- CdAl2Te4 in P-42m, substitutional Mg impurity at the Al site, 1 in 8: DFT-HSE06 theoretical maximum bandgap in the neighbourhood of the Fermi energy 2.226 eV, theoretical energy gap between occupied and unoccupied states 0.000 eV
- Ga3N2P in Cm, substitutional Si impurity at the N site (site 3 of 4), 1 in 12: DFT-HSE06 theoretical maximum bandgap in the neighbourhood of the Fermi energy 0.323 eV, theoretical energy gap between occupied and unoccupied states 0.323 eV, net spin magnetic moment per cell 1 μ_B, maximum site-projected spin moment 0.221 μ_B
- low-temperature orthorhombic La2NiO4, substitutional Ba impurity at the La site, 12.5% Ba: PBE0 (remark: doubtful: the run may have ended in a false, metastable or unconverged electronic or spin state) theoretical maximum bandgap in the neighbourhood of the Fermi energy 0.648 eV, theoretical energy gap between occupied and unoccupied states 0.000 eV; vs measured: undoped La2NiO4 (Cmce): optical gap = 4.0 eV (for charge-transfer excitations, at an unstated temperature)
- CuAlSSe in I212121, substitutional Zn impurity at the Al site, 25% Zn: DFT-r2SCAN theoretical maximum bandgap in the neighbourhood of the Fermi energy 1.905 eV, theoretical energy gap between occupied and unoccupied states 0.000 eV
- wurtzite InP in P63mc, Mn substituting for In, 1 in 18: DFT-HSE06 theoretical maximum bandgap in the neighbourhood of the Fermi energy 1.232 eV, theoretical energy gap between occupied and unoccupied states 0.000 eV, net spin magnetic moment per cell 4 μ_B, maximum site-projected spin moment 4.307 μ_B; vs measured: InP (P63mc): band gap = 1.42 eV (nanostructure, 300 K, photoluminescence)
- Sb2OSSe in C2/m, neutral S-site vacancy, 30-atom cell: r²SCAN+D3(BJ) theoretical maximum bandgap in the neighbourhood of the Fermi energy 0.993 eV, theoretical energy gap between occupied and unoccupied states 0.993 eV
- Ga3AlP4 in I-42m, In substituting for Ga (site 2 of 2), 1 in 15: DFT-HSE06 theoretical maximum bandgap in the neighbourhood of the Fermi energy 2.299 eV, theoretical energy gap between occupied and unoccupied states 2.299 eV
- TiSi3O8 in P3: DFT-HSE06 theoretical maximum bandgap in the neighbourhood of the Fermi energy 6.127 eV, theoretical energy gap between occupied and unoccupied states 6.127 eV
- ScGa3Al2N6 in P-4m2, Ge substituting for Ga (site 1 of 2), 1 in 12: MGGAC theoretical maximum bandgap in the neighbourhood of the Fermi energy 2.958 eV, theoretical energy gap between occupied and unoccupied states 0.000 eV
- PbB2O3F2 in P31m, neutral O-site vacancy, 24-atom cell: DFT-HSE06 theoretical maximum bandgap in the neighbourhood of the Fermi energy 4.381 eV, theoretical energy gap between occupied and unoccupied states 4.381 eV
- In2STe2 in Cm, neutral In-site vacancy, 35-atom cell: DFT-HSE06 (remark: doubtful: the cell, or its vacuum, may be too small for this result) theoretical maximum bandgap in the neighbourhood of the Fermi energy 1.174 eV, theoretical energy gap between occupied and unoccupied states 0.481 eV
- AgPS4 in P-1: DD-PBE0 theoretical maximum bandgap in the neighbourhood of the Fermi energy 1.389 eV, theoretical energy gap between occupied and unoccupied states 1.389 eV
- LiFeC2O6 in R-3, substitutional F impurity at the O site, 1 in 24: DFT-PBEsol (remark: not the ground state) theoretical maximum bandgap in the neighbourhood of the Fermi energy 0.583 eV, theoretical energy gap between occupied and unoccupied states 0.000 eV
- Rb4Au2O in P-1, substitutional K impurity at the Rb site (16-fold site), 1 in 20: HISS theoretical maximum bandgap in the neighbourhood of the Fermi energy 1.546 eV, theoretical energy gap between occupied and unoccupied states 1.546 eV
- Cd4AsSe2I in I-42m, substitutional Cl impurity at the Se site, 1 in 8: DFT-HSE06 theoretical maximum bandgap in the neighbourhood of the Fermi energy 1.133 eV, theoretical energy gap between occupied and unoccupied states 0.000 eV
- NbSe2Cl2 in P-1, Mo substituting for Nb, 1 in 6: TPSSh theoretical maximum bandgap in the neighbourhood of the Fermi energy 1.694 eV, theoretical energy gap between occupied and unoccupied states 1.694 eV, net spin magnetic moment per cell 1 μ_B, maximum site-projected spin moment 0.935 μ_B
- cristobalite-like GeSe2 in I-42d: r²SCANh theoretical maximum bandgap in the neighbourhood of the Fermi energy 2.280 eV, theoretical energy gap between occupied and unoccupied states 2.280 eV; vs measured: GeSe2 (P21/c): band gap = 2.74 eV (at an unstated temperature)
- palmierite-type Ba3Nb2O8: BLYP theoretical maximum bandgap in the neighbourhood of the Fermi energy 4.869 eV, theoretical energy gap between occupied and unoccupied states 4.869 eV
- K2AuSb in Cmcm, substitutional Ge impurity at the Sb site, 1 in 8: DFT-HSE06 (remark: doubtful) theoretical maximum bandgap in the neighbourhood of the Fermi energy 0.758 eV
- Hg7ZnTe8 in Amm2, neutral Te vacancy (site 4 of 5), 32-atom cell: DFT-HSE06 theoretical maximum bandgap in the neighbourhood of the Fermi energy 0.813 eV, theoretical energy gap between occupied and unoccupied states 0.813 eV
- Cd4ZnS4Te in R3m: HSEsol theoretical maximum bandgap in the neighbourhood of the Fermi energy 0.474 eV, theoretical energy gap between occupied and unoccupied states 0.474 eV
- Ca2SnS4 in Pbam, neutral Ca-site vacancy, 28-atom cell: DD-PBE0 theoretical maximum bandgap in the neighbourhood of the Fermi energy 1.113 eV, theoretical energy gap between occupied and unoccupied states 0.000 eV, net spin magnetic moment per cell 1.999 μ_B, maximum site-projected spin moment 0.200 μ_B; vs measured: undoped Ca2SnS4 (orthorhombic): band gap = 2.32 eV
- InGa6P7 in R3, neutral P-on-Ga antisite (site 1 of 2), 28-atom cell: TPSSh theoretical maximum bandgap in the neighbourhood of the Fermi energy 0.915 eV, theoretical energy gap between occupied and unoccupied states 0.771 eV
- HgZnSSe in Cm, substitutional Te impurity at the S site (next to 1 Hg and 3 Zn), 1 in 9: DFT-HSE06 theoretical maximum bandgap in the neighbourhood of the Fermi energy 0.750 eV, theoretical energy gap between occupied and unoccupied states 0.750 eV
- VBr2 in P-3m1: HSE06+D3(BJ) (remark: not the ground state) theoretical maximum bandgap in the neighbourhood of the Fermi energy 3.801 eV, theoretical energy gap between occupied and unoccupied states 3.801 eV, maximum site-projected spin moment 2.733 μ_B
- Pb4Sn2Se5Te in P3m1: DFT-HSE06 theoretical maximum bandgap in the neighbourhood of the Fermi energy 0.549 eV, theoretical energy gap between occupied and unoccupied states 0.549 eV
- Cu2CdSnSe3Te in Cm, Ni substituting for Cu, 25% Ni: DFT-PBEsol theoretical maximum bandgap in the neighbourhood of the Fermi energy 0.299 eV, theoretical energy gap between occupied and unoccupied states 0.000 eV
- Ga4AlN3P2 in C2, substitutional In impurity at the Ga site (4-fold site), 1 in 12: r²SCAN0 theoretical maximum bandgap in the neighbourhood of the Fermi energy 3.275 eV, theoretical energy gap between occupied and unoccupied states 3.275 eV
- cubic antiperovskite Ca3GeO in Pm-3m, substitutional Ta impurity at the Ca site, 1 in 24: DFT-HSE06 theoretical maximum bandgap in the neighbourhood of the Fermi energy 0.303 eV, theoretical energy gap between occupied and unoccupied states 0.303 eV, net spin magnetic moment per cell 3 μ_B, maximum site-projected spin moment 1.440 μ_B; vs measured: Ca3GeO (Imma): optical gap = 0.8 eV (from a Tauc plot for a direct gap, at room temperature, by diffuse reflectance, on a pressed powder)
- BaTiP2S8 in P-3, substitutional As impurity at the P site, 1 in 6: r²SCANh+SOC theoretical maximum bandgap in the neighbourhood of the Fermi energy 1.429 eV, theoretical energy gap between occupied and unoccupied states 1.429 eV
- MgCu2GeTe4 in I-42m: DFT-HSE06 theoretical maximum bandgap in the neighbourhood of the Fermi energy 0.959 eV, theoretical energy gap between occupied and unoccupied states 0.959 eV
- SnGeSi2O8 in P2/m, neutral O-site vacancy (next to 2 Si), 48-atom cell: DFT-HSE06 theoretical maximum bandgap in the neighbourhood of the Fermi energy 4.221 eV, theoretical energy gap between occupied and unoccupied states 4.221 eV